[MS1] CoMgSb [F-43m, #216]: V/N = 18 A^3/atom
[DFT-r2SCAN] Ba2IrAgC [P4/mmm, #123]: enthalpy of formation = -0.2 eV atom⁻¹
[DFT-PBEsol] Ta5TiC3 [P3m1, #156] (remark: without LO-TO splitting): highest phonon wavenumber at q = 0 (without LO–TO splitting) = 671 1/cm
[PET-OMAD-S (machine-learned potential)] SrYAgS2Se [Cmcm, #63]: minimum optical phonon frequency ω_min at the Γ point (imaginary modes negative) = 35.57 1/cm
[DFT-PBEsol] PtPdCoNi3 [R3m]: Voigt-Reuss-Hill Poisson ratio ν_VRH = 0.331, speed of sound (longitudinal, polycrystalline) = 5.271 km s⁻¹, transverse sound velocity v_t of the polycrystalline aggregate = 2.651 km s⁻¹, Θ_D (elastic) = 387.1 K
[PET-OMat-S (machine-learned potential)] Mg4NiGa [I422, #97]: bulk elastic modulus = 58 GPa
[DFT (LDA)] LiHfPtTl [F-43m, #216]: hole effective mass m_h* harmonically averaged over directions = 0.504 m_0
[DFT-r2SCAN] NiS2 [Pnnm, #58]: volumetric mass density = 4.555 g/cm^3, average nearest-neighbour interatomic distance = 2.159 Å, unit-cell parameter a = 4.579 Å, unit-cell edge length b = 5.576 Å, c = 3.507 Å, mean distance d_avg of the 4 nearest atoms from the S site = 2.281 Å; vs measured: NiS2 (Pa-3): density = 4.435 g/cm³ (300 K)
[DFT-HSE06] NbFe2In [Fm-3m]: V/N = 14 A^3/atom
[DFT-HSE06] BaMgB2O5 [C2, #5], (100) in-plane biaxial strain of +1% (remark: without LO-TO splitting): highest phonon wavenumber at q = 0 (without LO–TO splitting) = 1390 1/cm
[DFT-PBEsol] PdAuAgIn [I-4m2], -1.2% biaxial strain in the (100) plane: minimum optical phonon frequency ω_min at the Γ point (imaginary modes negative) = 93.61 1/cm
[DFT-PBEsol] InSn2Sb [R3m, #160]: V/N = 28 A^3/atom
[DFT-PBEsol] Sr3CaS4 [Cmmm, #65]: highest phonon frequency at q = 0 for the cell used in the calculation = 258.6 1/cm
[DFT (LDA)] CaGa2P2O7 [R32]: enthalpy of formation = -2.3 eV atom⁻¹
[DFT-HSE06] LaPd4Al3 [R-3m, #166]: density of states within about 0.2 eV of the Fermi energy = 0.348 states/eV per atom, Voigt–Reuss–Hill shear modulus = 44.89 GPa, E_VRH = 118.6 GPa, elastic constant C11 = 189.8 GPa, elastic constant C12 = 90.14 GPa, elastic constant C13 = 73.99 GPa
[mTASK] CdAl4As4S [R3m, #160], (0001) in-plane biaxial strain of +1.5%, no out-of-plane cell relaxation: calculated minimum direct band gap = 3.230 eV
[DFT-PBEsol] TiNiAl2 [Cmcm, #63]: Θ_D (elastic) = 530.1 K
[GW (G0W0 from r2SCAN)] scheelite-type CaMoO4: calculated electronic band gap = 5.5 eV; vs measured: band gap = 4.76 eV (single crystal, optical absorption edge)
[DFT-PBEsol] Zr2VAl3 [R-3m, #166], -1.2% uniaxial strain parallel to [0001]: net spin moment = 0.0 μB per atom
[PET-OMAD-S (machine-learned potential)] Ba2SrMg2P4 [C2/m, #12]: Voigt–Reuss–Hill shear modulus = 27.55 GPa, E_VRH = 68.53 GPa, Voigt-Reuss-Hill Poisson ratio ν_VRH = 0.244, speed of sound (longitudinal, polycrystalline) = 4.597 km s⁻¹, transverse sound velocity v_t of the polycrystalline aggregate = 2.675 km s⁻¹, Θ_D (elastic) = 299.7 K
[DFT-r2SCAN] antiperovskite Sr3NSb, (001) in-plane biaxial strain of -2%: V/N = 27 A^3/atom
[rVV10] Al2Ti4O11 [P-1, #2] (remark: without LO-TO splitting): highest phonon wavenumber at q = 0 (without LO–TO splitting) = 943 1/cm
[HISS] TiRhAl2 [I4/mmm], at 4.5 GPa: density of states within about 0.2 eV of the Fermi energy = 0.418 states/eV per atom, spin polarization near the Fermi level = 83.30 %, largest local spin magnetic moment μ_spin = 0.986 Bohr magnetons
[HISS] AlB2-type CrB2: minimum optical phonon frequency ω_min at the Γ point (imaginary modes negative) = 447.9 1/cm
[DFT-r2SCAN] TiMoCN [P31m]: volumetric mass density = 6.513 g/cm^3, average nearest-neighbour interatomic distance = 2.045 Å, unit-cell parameter a = 5.142 Å, c = 5.672 Å, average distance from the Ti site to its first coordination shell = 2.126 Å
[DFT-PBEsol] Y2InC [R-3m]: average Fermi velocity = 2.958 10⁵ m/s, Voigt–Reuss–Hill shear modulus = 28.98 GPa, E_VRH = 76.57 GPa, elastic constant C11 = 138.1 GPa, elastic constant C12 = 50.13 GPa, elastic constant C13 = 34.11 GPa
[DFT-r2SCAN] V2AlC MAX phase [P63/mmc]: unit-cell parameter a = 2.886 Å, c = 13.12 Å, volumetric mass density = 4.945 g/cm^3, average nearest-neighbour interatomic distance = 2.188 Å, shortest C–neighbor distance in the first coordination shell = 2.009 Å, maximum first-shell bond length around carbon = 2.009 Å; vs measured: a = 2.914, c = 13.19 Å (211 MAX phase), density = 4.8 g/cm³ (211 MAX phase)
[SCAN+rVV10] Mg4ZnO5 [I4/mmm, #139]: hole effective mass m_h* harmonically averaged over directions = 0.838 m_0
[HSE12] AgCuZnPbSe4 [I-4, #82] (remark: doubtful): calculated electronic band gap = 0.4 eV
[SevenNet-l3i5 (machine-learned potential)] Y2HfNiCu2Al3 [Amm2, #38]: bulk elastic modulus = 92 GPa
[DFT-PBEsol] Mg3Pd6Ag2Au [C2/m, #12]: density of states within about 0.4 eV of the Fermi energy = 0.423 states/eV per atom, Voigt–Reuss–Hill shear modulus = 49.53 GPa, E_VRH = 132.7 GPa, highest phonon frequency at q = 0 for the cell used in the calculation = 253.4 1/cm, energy of mixing ΔE_mix (reference states: MgPd2Ag and MgPd2Au, both in space group P4/mmm) = -1.140 meV per atom, Voigt-Reuss-Hill Poisson ratio ν_VRH = 0.340
[DFT-HSE06] LaNiGa3 [I4mm, #107]: density of states within about 0.2 eV of the Fermi energy = 0.364 states/eV per atom